DFT results

Within HISS, Mg5PdAl (P4/mmm) is found to have an atomic volume of 20.6 Å³ per atom.

In4NSbAs2 (Pm) was studied in GGA-PBEsol, where its atomic volume equals 25.7 Å³ per atom.

Ru2Al (P-3m1) was studied in HSE (remark: not the ground state), where its atomic volume equals 13.5 Å³ per atom.

AgAl7 (Cmmm) was studied in r²SCAN+D3(BJ)+SOC, where its atomic volume equals 15.9 Å³ per atom.

zinc metatitanate (Cmc2_1) (under uniaxial strain of +3% in the [010] direction) was studied in SevenNet-0+D3(BJ) (machine-learned potential), where its atomic volume equals 10.8 Å³ per atom.

Within PET-MAD-S 1.6 (machine-learned potential), Li3VS2Se2 (Cmm2) is found to have an atomic volume of 27.2 Å³ per atom.

Within PET-OMat-S (machine-learned potential), Mg2Zn3SSe4 (R3m) (+1.6% biaxial strain in the (10-10) plane) is found to have an atomic volume of 24.6 Å³ per atom.

Cd3Hg3S4Se2 (P3m1) was studied in HSE, where its atomic volume equals 26.9 Å³ per atom.

Within HSE, MoRh3Ga2 (P4/mmm) is found to have an atomic volume of 13.7 Å³ per atom.

Within PET-OMAD-S (machine-learned potential), Cs2CoS2F (P-3m1) is found to have an atomic volume of 21.0 Å³ per atom.

Within r²SCAN, Zn2Cd4SeTe5 (P3m1) is found to have an atomic volume of 31.9 Å³ per atom.

Within GGA-PBEsol, ordered In0.5Al0.5P (P-4m2) (under an applied pressure of 2 GPa) is found to have an atomic volume of 22.2 Å³ per atom.

Experimentally, unstrained SiC (R3m) has a volume of 10.33 Å³/atom (diffraction). carborundum (Cmmm) ((001) plane strained biaxially by -0.8%) was studied in HSE06+D3(BJ), where its atomic volume equals 13.9 Å³ per atom.

In experiments on unstrained Ba3SrNb2O9 (P63/mmc), the volume is 16.33 Å³/atom (diffraction). Ba3SrNb2O9 (P-3m1) ((0001) plane strained biaxially by -1.2%) was studied in GGA-PBEsol, where its atomic volume equals 15.3 Å³ per atom.

β-divanadium nitride (P-31m) was studied in PET-OMat-S (machine-learned potential), where its atomic volume equals 10.6 Å³ per atom.

Measurements on NbCr2 (Fd-3m) find a volume of 14.13 Å³/atom (diffraction). cubic Laves phase NbCr2 was studied in OFR2, where its atomic volume equals 13.5 Å³ per atom.